Simulation summary

We ran PBEsol0 on cubic diamond (C) (+1.5% axial strain in the [001] direction) and found that its computed energy gap is 6.21 eV. Measurements on unstrained C (diamond, Fd-3m) find a band gap of 5.5 eV (bulk).

When CaAuAs (#194) is calculated with DFT-PBEsol, the volume per atom is 21.8 Å3/atom.

When YSc3Al2N6 (P3m1) (P3m1 order with 25% unlike pairs) is calculated with DFT-r2SCAN, the computed energy gap is 0.56 eV.

When HfTa₃O₈ (#47) (-4.5% axial strain in the [010] direction) is calculated with PET-MAD-S 1.6 (machine-learned potential), the volume per atom is 11.6 Å3/atom.

We ran DFT (LDA) on Ga₃PAs₂ (#156) and found that its volume per atom is 21.2 Å3/atom.

We ran SevenNet-0 (machine-learned potential) on Ca₂MgZn₃O₆ (#146) (under biaxial strain of -3% in the (0001) plane, other dimensions fixed) and found that its strain energy is 17.55 meV atom⁻¹ and its mean in-plane stress σ∥ (positive = tensile) is -7.021 GPa.

When clinoenstatite-type MgGeO₃ is calculated with HSE06@PBE, the computed energy gap is 4.52 eV. When MgGeO3 (Pbca) is measured, the optical gap is 5.68 eV (polycrystal, 295 K, diffuse reflectance).

When Pb2HfZrO6 (P4mm) is calculated with HSE06@PBE, the computed energy gap is 3.26 eV.

We ran DFT-r2SCAN on MgAl₂CGe (#156) (at 1.5 gigapascals) and found that its length of lattice vector a is 3.731 Å, its c-axis length is 6.249 Å, its mass per unit volume is 3.591 g/cc, its average nearest-neighbor distance is 2.267 Å, its min. C–1NN distance is 2.057 Å and its d_max from C to its first coordination shell is 2.180 Å.

When B₂NAs (#187) is calculated with rev-vdW-DF2, the minimum optical phonon frequency ω_min at the Γ point (imaginary modes negative) is -273.9 1/cm.

When RuNbO4 (Cmmm) is calculated with DFT-r2SCAN, the DOS near EF (about ±0.4 eV) is 0.476 states/eV per atom and the largest local spin magnetic moment μ_spin is 0.570 Bohr magnetons.

When Al2PAs (P3m1) (+2% biaxial strain in the (0001) plane) is calculated with DFT-PBE, the perpendicular strain ε⊥ along the (0001) normal is -0.884 %.

When a 2D sheet of WSSe (uniaxial ε = +1% along the shortest lattice translation) is calculated with WC, the conduction-band effective mass is 0.30 mₑ.

We ran DFT (LDA) on GaAlAsSb (#25) (under biaxial strain of -3% in the (001) plane) and found that its strain energy is 15.45 meV atom⁻¹ and its mean in-plane stress σ∥ (positive = tensile) is -3.419 GPa.

When NbWV2O8 (P2/m) (+2% uniaxial strain along [100]) is calculated with revPBE, the DOS near EF (about ±0.4 eV) is 0.476 states/eV per atom, the spin polarisation in the vicinity of the Fermi level is 73.42 % and the largest local spin magnetic moment μ_spin is 1.667 Bohr magnetons.

We ran SevenNet-0 (machine-learned potential) on Zr3NbC4 (R-3m) (-1% biaxial strain in the (0001) plane) and found that its strain energy is 3.455 meV atom⁻¹ and its mean in-plane stress σ∥ (positive = tensile) is -4.367 GPa.

When Al₄PAs₂Sb (#121) is calculated with PET-OMAD-S (machine-learned potential), the volume per atom is 23.6 Å3/atom.

When FeCoAl₂ (#26) is calculated with SevenNet-0 (machine-learned potential), the E_form is -0.43 eV per atom.

When MgO (#136) (cell parameters taken from ZnO) is calculated with DFT-HSE06, the computed energy gap is 5.30 eV. Measurements on unstrained MgO (Fm-3m) find a band gap of 7.8 eV.

We ran DFT-PBE on a sheet of Hf2SnS3Se3 (+1.5% biaxial strain in its plane) and found that its hole effective mass (harmonic mean over directions) is 0.252 mₑ, its strain energy is 4.433 meV atom⁻¹ and its mean in-plane 2D stress (positive = tensile) is 1.169 N/m.

When Sn₂GeSiO₈ (#82) (under biaxial strain of +0.8% in the (110) plane) is calculated with DFT-PBEsol, the conduction-band effective mass is 0.20 mₑ.

We ran PET-MAD-S 1.6 (machine-learned potential) on SnSiO4 (Cmmm) (+1% biaxial strain in the (010) plane) and found that its strain energy is 4.597 meV atom⁻¹ and its mean in-plane stress σ∥ (positive = tensile) is 7.341 GPa.

We ran PBE+D3(BJ) on ReSSe (#187) and found that its bulk modulus is 36 GPa.

We ran DFT-HSE06 on a 2D sheet of PtSSe (remark: doubtful) and found that its electron affinity χ is 4.74 eV.